formula	symmetry	system	functional	remark	result	experimental value
BaLaH$_{5}$	C2/c	-	PET-MAD-S 1.6 (machine-learned potential)	without LO-TO splitting	top optical phonon 1254 cm⁻¹	-
stannite Cu2MnSnS4	I-42m	+1.5% biaxial strain in the (110) plane	HSE06	-	net moment 0.62 μB per atom	unstrained Cu2MnSnS4 (I-42m): saturation moment per atom 0.5875 μB (in a saturating field, 1.4 K, vibrating-sample magnetometry)
HfCu$_{5}$Al	P4/mmm	-	r2SCAN	-	energy of formation 0.09 eV per atom	-
Ru2FePd5	I4/mmm	-	r2SCAN	not the ground state; doubtful	bulk modulus 157 GPa	-
AlSb	P63/mmc	-2% biaxial strain in the (0001) plane	r2SCAN	-	lowest optical phonon at the zone centre (negative if imaginary) 105.7 cm⁻¹	-
Mo$_{2}$GaC	C2/m	-	LDA	-	density of states within about 0.2 eV of the Fermi level 0.908 states/eV per atom; mean Fermi velocity 3.471 10⁵ m/s	-
In$_{2}$STe$_{2}$	Cm	-	r2SCAN-L	-	volume 33.9 Å³ per atom	-
K$_{6}$Hg$_{3}$O	C2/m	at 2 GPa	WC	-	computed band gap 0.00 eV	-
CsAcSeTe	R3m	-0.8% uniaxial strain along [0001]	PBEsol	-	computed band gap 1.84 eV	-
Cu$_{3}$BiS$_{4}$	I-42m	-	mBEEF	doubtful: it includes the strain energy of another functional's geometry	energy of formation -0.22 eV per atom	-
PdAuIn$_{4}$	P4/mmm	-	mBEEF	-	volume 22.3 Å³ per atom	-
In2Ge2Ga2TeSe5	Amm2	-	r2SCAN	-	volume 24.0 Å³ per atom	-